Simulation summary

We ran HSE06 hybrid DFT on CaCl5Fe (C2/c, monoclinic) (remark: not the ground state) and found that its net moment is 0.71 μB per atom.

When BaCoNi3O8 (R-3m, rhombohedral) is calculated with DFT (PBEsol), the net moment is 0.07 μB per atom.

When NpS (Fm-3m, cubic) is calculated with DFT (PBEsol), the net moment is 1.87 μB per atom.

We ran SCAN+rVV10 on Hf2MnNi3 (R-3m) (spins parallel) and found that its net moment is 0.50 μB per atom.

When In2MnS2Se2 (C2, monoclinic) (FM configuration) is calculated with DFT (PBEsol), the net moment is 0.71 μB per atom.

We ran DFT (PBEsol) on HfSiV (P-62m, hexagonal) and found that its net moment is 0.15 μB per atom.

We ran r2SCAN meta-GGA on TiMnAu4Zn2 (P4/mmm) and found that its net moment is 0.55 μB per atom.

We ran BEEF-vdW on ScTiCu (P-62m) and found that its net moment is 0.23 μB per atom.

We ran PBEsol+SOC on Co3Mo (P-6m2, hexagonal) and found that its net moment is 0.94 μB per atom.

When CuF6Ti (Immm, orthorhombic) (at the lattice parameters of CuZrF6) is calculated with optB88-vdW, the net moment is 0.00 μB per atom.

We ran HSE06 hybrid DFT on Au6HfMn (C2/m, monoclinic) and found that its net moment is 0.58 μB per atom.

When CrPd3 (I4/mmm, tetragonal) (biaxially strained by -1.6% in the (001) plane) is calculated with r2SCAN meta-GGA, the net moment is 0.86 μB per atom.

We ran DFT (PBEsol) on Co4N (Pm-3m, cubic) (uniaxial strain ε = +2% along [001]) and found that its net moment is 1.24 μB per atom.

We ran DFT-LDA on Mn3Pb (Pm-3m, cubic) (remark: not the ground state) and found that its net moment is 1.35 μB per atom.

When Br10Cl2Cs3Ir2Rb (Pmm2, orthorhombic) (at p = 2 GPa) is calculated with HSE06 hybrid DFT (remark: doubtful: the run may have ended in a false, metastable or unconverged electronic or spin state), the net moment is 0.00 μB per atom.

When CoNi2O6Ta (R3, rhombohedral) is calculated with AM05, the net moment is 0.40 μB per atom.

We ran DFT (PBEsol) on CoIn2Ni2 (P3m1, trigonal) and found that its net moment is 0.28 μB per atom.

We ran rMS-RPBEl on Pt2Pu (Fd-3m, cubic) and found that its net moment is 1.71 μB per atom.

We ran HSEsol on Fe3Ir2Ni6Pd (Pmm2, orthorhombic) and found that its net moment is 1.38 μB per atom.

We ran DFT (PBEsol) on TiFePb (Cmcm) and found that its net moment is 0.00 μB per atom.

We ran DFT-LDA on C14H20CuF12N2O2 (P2/c, monoclinic) and found that its net moment is 0.02 μB per atom.

We ran HSE12s on Co3FeSi2 (C2/m, monoclinic) (at p = 7.5 GPa) and found that its net moment is 1.17 μB per atom.

When FeNbO6Sr2 (Fm-3m, cubic) is calculated with LAK, the net moment is 0.50 μB per atom.

We ran HSE06 hybrid DFT on BCo2 (I4/mcm, tetragonal) (+1% axial strain along [110] at fixed cross-section) (remark: doubtful: the cells may differ in a second way, such as a distortion that only some of them made, so their differences needn't come from the stated change) and found that its net moment is 0.99 μB per atom. Experiment gives unstrained BCo2 (I4/mcm) a saturation moment per atom of 0.5222 μB (single crystal, easy-axis spontaneous magnetization from Arrott-Belov plots).